Computed values

CaGaAlS4 in Cmcm by DFT-LDA => cell volume per atom 21.8 Å3/atom
NbTaSi2C4 in P3m1, #156 by r²SCAN => bulk resistivity at room temperature 104.4 μΩ·cm
Co5Si in P2/m, #10 by r2SCAN+rVV10 => cell volume per atom 10.7 Å3/atom
InZnCsBr4Cl2 in C2, #5 by GGA-PBEsol => calculated bandgap 2.99 eV
WCr3Sb8 in P422, #89 by SCAN (remark: doubtful: it includes the strain energy of another functional's geometry) => E_f 0.12 eV per atom
rhombohedral perovskite NbKO3, +4.5% [11-20]/[1-100] shear strain by r²SCAN (remark: without LO-TO splitting) => highest optical phonon frequency at Γ 598 cm^-1 [expt.: unstrained NbKO3 (R3m): highest zone-centre phonon 600 cm⁻¹ (A1(TO) frequency)]
Cs2H2FCl3 in Fmm2, +1.2% uniaxial strain along [100] by r²SCAN => cell volume per atom 28.3 Å3/atom
CrLi2OF5 in Cm, #8 by HSE => E_f -2.60 eV per atom
ZnHgS2 in Cm, #8 by r²SCAN => hole conductivity effective mass (directional harmonic mean) 0.269 m0
In4Sn in C2/m, +1.5% biaxial strain in the (001) plane by r²SCAN (remark: doubtful) => E_strain 2.892 meV/atom
AuCa2P in Fm-3m, #225 by B3LYP => calculated min. direct gap 1.201 eV
LaGe in Pnma by DFT-LDA => N(E) within ~0.2 eV of E_F 0.886 states/eV per atom
Mg4As2O in I4/mmm, #139 by GGA-PBEsol => B_0 80 GPa
AgScSrSe3 in Cmcm, #63 by r²SCAN (remark: without LO-TO splitting) => highest optical phonon frequency at Γ 235 cm^-1
Ir4LuLaB4N2 in Cmmm, #65 by r2SCAN-L => cell volume per atom 12.6 Å3/atom
Sr4SbTe2Cl in I4/mmm by SevenNet-0+D3(BJ) (machine-learned potential) => B_0 34 GPa
AlGaB2N4 in Amm2, #38, under biaxial strain of -1.5% in the (001) plane by GGA-PBEsol => cell volume per atom 8.0 Å3/atom
TlCs2Cl3 in Immm, #71, under biaxial strain of -1.5% in the (001) plane by HSE => unit-cell parameter a 4.763 angstrom, lattice parameter b 6.785 angstrom, lattice parameter c 14.76 angstrom, theoretical density 4.015 g/cm3, mean nearest-neighbour distance 3.345 angstrom, shortest Cs–neighbor distance in the first coordination shell 3.398 angstrom
Al3NP2 in P3m1, #156, at 5 gigapascals by SCAN => calculated min. direct gap 0.592 eV
1T-PtSe2 in P-3m1, #164, +1.5% [11-20]/[0001] shear strain by OFR2 => N(E) within ~0.2 eV of E_F 0.173 states/eV per atom, average Fermi velocity 3.397 10⁵ m/s
YLuH4 in P4/mmm, 1 + 1 superlattice by r2SCAN+D3(BJ)-ATM => E_f -0.81 eV per atom
Zn3Ca2Sr in P4/mmm, #123 by r²SCAN => bulk resistivity at room temperature 22.5 μΩ·cm
Mg2Zn2Se3Te in Pm by DFT-LDA => cell volume per atom 25.3 Å3/atom
AgY5 in P4/mmm, #123 by r²SCAN => cell volume per atom 30.3 Å3/atom
monoclinic NbAlO4, under biaxial strain of -1% in the (001) plane by r²SCAN => distance from O to its farthest first-shell neighbor 2.189 angstrom, ε_zz (z normal to the (001) plane) 0.634 %
Ba6SeTe3S2 in C2 by PET-MAD-S 1.6 (machine-learned potential) => min. optical phonon freq. at Γ (imag. as negative) 48.77 cm^-1
AlAuSSe in Pm, #6 by rVV10 => E_f -0.42 eV per atom
Mo2ZrO8 in C2/c, #15 by PET-OMat-S (machine-learned potential) => cell volume per atom 13.5 Å3/atom [expt.: volume 13.00 Å³/atom (diffraction)]
AlGaInAs3 in P3m1, #156 by r²SCAN => min. optical phonon freq. at Γ (imag. as negative) 47.81 cm^-1, average lattice thermal conductivity at 300 K 21.36 W m⁻¹ K⁻¹, lattice contribution to the thermal conductivity normal to the c axis at 300 K 23.80 W m⁻¹ K⁻¹, lattice contribution to the c-axis thermal conductivity at 300 K 16.49 W m⁻¹ K⁻¹, direction-averaged lattice contribution to the thermal conductivity at 300 K with every element isotopically pure 21.52 W m⁻¹ K⁻¹
α-Ti, under biaxial strain of -1.2% in the (10-10) plane by TM => N(E) within ~0.2 eV of E_F 1.033 states/eV per atom, average Fermi velocity 2.884 10⁵ m/s, E_strain 4.440 meV/atom, average of the two in-plane principal stresses (tension taken as positive) -2.695 GPa
Cd2SnSiBi4 in I-4 by MACE-MPA-0 (machine-learned potential) => E_f 0.16 eV per atom
SbGaAlAs3 in C2221 by MACE-MPA-0 (machine-learned potential) (remark: doubtful: it relaxed to a cell whose proportions differ from the given one's by over 8%) => E_f -0.13 eV per atom